Rh2Au2CS (#99) by vdW-DF-cx → average DOS within approximately ±0.2 eV of the Fermi level 0.391 states/eV per atom
lithium gold tantalum oxide (LiAuTa2O6) (#146) by r²SCAN0 → computed E_gap 3.9 eV
platinum oxide (PtO2), two-dimensional structure by PW91 → electron affinity χ 5.6 eV
hafnium zirconium titanium oxide (HfZr2TiO8) (#21) by rev-vdW-DF2 → cell volume per atom 14 A^3/atom
intermetallic Fe2Co (#69), (010) plane strained biaxially by +1.5%, remaining dimensions unchanged by PBEsol → magnetization M 2.3 μB per atom
ZnN4H8Br2 (#12), ε_biax = +2% in the (001) plane by HSE06@PBE → computed E_gap 5.6 eV
SrMnO3 (I4/mcm) by PBE → ΔHf -2.3 eV per atom
intermetallic Mg14WGa (#38) by PW91 (remark: doubtful: it includes the strain energy of another functional's geometry) → ΔHf 0.1 eV per atom
monoclinic InGaO3 (C2/m), +0.8% biaxial strain in the (001) plane by PBEsol → cell volume per atom 13 A^3/atom; vs measured: unstrained InGaO3 (P63/mmc): volume 11.42 Å³/atom (diffraction)
ordered Ge0.5Si0.5O2 (#46) by PET-OMat-S (machine-learned potential) → cell volume per atom 21 A^3/atom
lead cadmium telluride (PbCdTe2) (#156) by PBEsol (remark: without LO-TO splitting) → top zone-centre optical mode 143 cm⁻¹
ilmenite CdTiO3 (R-3) by PBE+U (remark: doubtful: it includes the strain energy of another functional's geometry) → energy difference ΔE with respect to the Imma phase -46.26 meV atom⁻¹